Simulation summary

We ran DFT-PBE on orthorhombic RbKNiAs2 in Cmcm and found that its a is 6.667 angstrom, its cell length b is 15.00 angstrom and its unit-cell parameter c is 5.796 angstrom.

We ran DFT-PBEsol on tetragonal NaVO2S in P4/mmm and found that its calculated density is 3.519 g/cc, its ⟨dNN⟩ is 2.108 angstrom, its a is 3.697 angstrom, its unit-cell parameter c is 4.764 angstrom and its average nearest-neighbor distance at the 4-coordinate V site is 1.849 angstrom.

When trigonal InGaAlP3 in P3m1 is calculated with PET-MAD-S 1.6+D3(BJ) (machine-learned potential), the shear modulus (VRH average) is 41.25 GPa, the E_Hill is 104.8 GPa, the C11 is 137.1 GPa, the C12 is 47.83 GPa, the C13 is 39.38 GPa and the C33 is 158.0 GPa.

In the lab, unstrained Al2Se3 (α) shows a band gap of 3.1 eV. We ran r²SCAN+D4 on rhombohedral Al2Se3 in R-3c (on the lattice of Al2S3) and found that its calculated Eg is 2.03 eV.

When Ge2Au2Te5 in P-3m1 is calculated with optB88-vdW (remark: doubtful: it includes the strain energy of another functional's geometry), the formation energy is -0.03 eV per atom.

Measurements on MnGa2S4 (I-4) find a = 5.46 Å (single crystal, X-ray diffraction). Measurements on MnGa2S4 (α, C2/c) find a density of 3.6 g/cm³ (X-ray density). We ran DFT-PBEsol on defect chalcopyrite MnGa2S4 and found that its a is 5.365 angstrom, its unit-cell parameter c is 10.32 angstrom, its calculated density is 3.607 g/cc and its ⟨dNN⟩ is 2.315 angstrom.

When cubic CaTi2SnO6 in Fm-3m (on the lattice of PbTi2SnO6) is calculated with DFT-PBEsol, the ⟨dNN⟩ is 2.118 angstrom and the average nearest-neighbor distance at the 12-coordinate Ca site is 2.766 angstrom.

We ran AM05 on orthorhombic KNbWO6 in Imma (remark: doubtful: it includes the strain energy of another functional's geometry) and found that its formation energy is -2.44 eV per atom.

We ran PBE+D3(BJ) on monoclinic Zr2TiSnTe8 in P2/m and found that its volume per atom is 28.7 Å³ per atom.

When cubic perovskite PbTiO3 (started as Pmmm) is calculated with MS2, the calculated Eg is 1.85 eV.

Measurements on HgSe (sphalerite, F-43m) find a density of 8.25 g/cm³. When cinnabar-type HgSe in P3221 is calculated with PBE+D3(BJ), the a is 4.285 angstrom, the unit-cell parameter c is 9.783 angstrom, the calculated density is 8.953 g/cc and the ⟨dNN⟩ is 2.563 angstrom.

When zircon-type TmVO4 (-1% uniaxial strain along [110]) is calculated with DFT-PBE, the maximum spin magnetic moment on a single atom is 1.854 μ_B, the strain energy is 0.320 meV/atom and the uniaxial stress σ (positive in tension) is -0.668 GPa.